Computed values

Crystal  Space group  System  Functional  Remark  Calculated E_gap [eV]  experimental value
RhCu4Al5  P4/m  (110) surface, 13.9 Å film  r²SCAN  -  0.00  -
Ti3Fe2Ga (110) surface  No. 123  4.1 Å thick film  rMS-RPBEl  -  0.00  -
B2 PdMg  -  -  HSE06  -  0.00  -
Lu2Cu2SrPbSe6  Amm2  -  HSE06  -  2.15  -
MgAg2Cu  I-4m2  -  LDA  -  0.00  -
Hf4Se  I-42d  (100) surface, 4.1 Å film  r²SCAN  -  0.00  -
Cd3HgS3Se (010) surface  No. 8  10.4 Å thick film  HSEsol  -  2.13  -
Zr6Bi2SbO6  No. 69  -  optB88-vdW  -  0.00  -
PtV2Te6  No. 12  2D sheet, 2-layer  HSE06+D3(BJ)  -  0.00  -
YAu2Ga2  I4/mmm  -  optB86b-vdW  -  0.00  -
K2CuNbSe4 (010) surface  No. 70  10.0 Å thick film  HISS  -  2.11  -
Cs5F4Cl (110) surface  No. 12  8.1 Å thick film  HISS  -  6.09  -
MgZnS2  No. 62  -  HISS  -  4.24  -
RuPt5 (110) surface  No. 123  5.8 Å thick film  PBEsol  -  0.00  -
WSSe  No. 6  2D sheet, 4-layer  HISS  -  1.66  WSSe (P3m1): optical gap 1.84 eV (film, 1 layer, photoluminescence band centre)
CsCl-type ScCo (110) surface  -  8.7 Å thick film  HSE06  -  0.00  bulk ScCo (CsCl type, Pm-3m): band gap 0 eV (a metal, no gap)
KMnSb (100) surface  No. 129  4.5 Å thick film  r²SCAN  not the ground state  0.00  -
Pd10SeS  No. 2  -  HSE06  -  0.00  -
NbCr (110) surface  No. 221  10.8 Å thick film  PBEsol  -  0.00  -
Pb2Sn4S3Se3  P2/m  (110) surface, 3.6 Å film  HSEsol  -  1.01  -
CoRhCu2Al4  No. 35  -  HSE06  -  0.00  -
MnFeS2  P-4m2  -  rVV10  doubtful  0.00  -
TaZn3  P63/mmc  -  HISS  -  0.00  -
Ba2Cu2O3  C2/m  (100) surface, 19.4 Å film  PBEsol  -  1.72  -
LuFe4Ge2  No. 136  -  HSE12  -  0.00  -
NiCu2Al  No. 139  -  r²SCAN  -  0.00  -
NbRhAs2  No. 62  -  mBEEF  -  0.00  -
MnAsSe  P21/c  (001) surface, 8.0 Å film  PBEsol+DMFT  -  0.00  -
LaIrNi2 (11-20) surface  No. 160  8.4 Å thick film  HISS+SOC  -  0.00  -
GeBi2Te4  No. 119  -  vdW-DF3-opt1  -  0.00  GeBi2Te4 (trigonal, R-3m): band gap 0.19 eV
CsLiCu2Br4 (010) surface  No. 23  12.5 Å thick film  HSE06  -  3.98  -
Hf2CoNi6  C2/m  (001) surface, 11.9 Å film  optPBE-vdW  -  0.00  -